Calculated properties

DFT (PBEsol) predicts that Cu4Ga3InO8 [#164] (+1% equibiaxial strain in (10-10)) has a calculated bandgap energy of 0.48 eV.
PBE0 predicts that In3PAs2 [P3m1] has a calculated bandgap energy of 1.29 eV. Experiment gives In3PAs2 (alloy, F-43m) a band gap of 0.7 eV (0 K, transmission edge and photoluminescence).
DFT (PBEsol) gives rock-salt PbSe [Fm-3m] a calculated bandgap energy of 0.17 eV. As measured, PbSe (Fm-3m) has a band gap of 0.27 eV (cubic, 300 K).
HSE06 hybrid DFT gives a sheet of Bi4S3Se3 a calculated bandgap energy of 1.45 eV.
r²SCANh predicts that HfO6Pb2Ti [#25] (+0.8% equibiaxial strain in (001)) (remark: doubtful: the step to a band edge, which was taken from another method's bands, may not hold here) has a calculated bandgap energy of 3.49 eV.
PBE0@PBE gives cotunnite-type CaH2 [Pnma] a calculated bandgap energy of 4.84 eV.
HSE06@PBE predicts that Rb2Ca2AsSb [P4mm] (+1.5% biaxial strain in the (001) plane) has a calculated bandgap energy of 2.07 eV.
GW (G0W0 from PBE) gives ordered In0.5Al0.5N [#187] (at 16 gigapascals) a calculated bandgap energy of 2.00 eV. As measured, In0.5Al0.5N (alloy, wurtzite, P63mc) has an optical gap of 2.56 eV (film, sputtered on sapphire, degenerate n-type 10^20-10^21 cm-3, Burstein-Moss shifted).
DFT (PBEsol) predicts that Pt3TeO6 [R3] (on the lattice of Ni3TeO6) has a calculated bandgap energy of 0.00 eV.
DFT (PBEsol) gives GdSi4Y [#119] ([001], [100] shear strain component = +3.38%) a calculated bandgap energy of 0.00 eV.
BLYP predicts that h-BN [P63/mmc] (-1% biaxial strain in the (0001) plane) has a calculated bandgap energy of 3.65 eV. When unstrained BN (hexagonal, P63/mmc) is measured, the band gap is 5.8 eV (direct).
HSE06@PBE predicts that As4Sr3 [#43] has a calculated bandgap energy of 1.10 eV.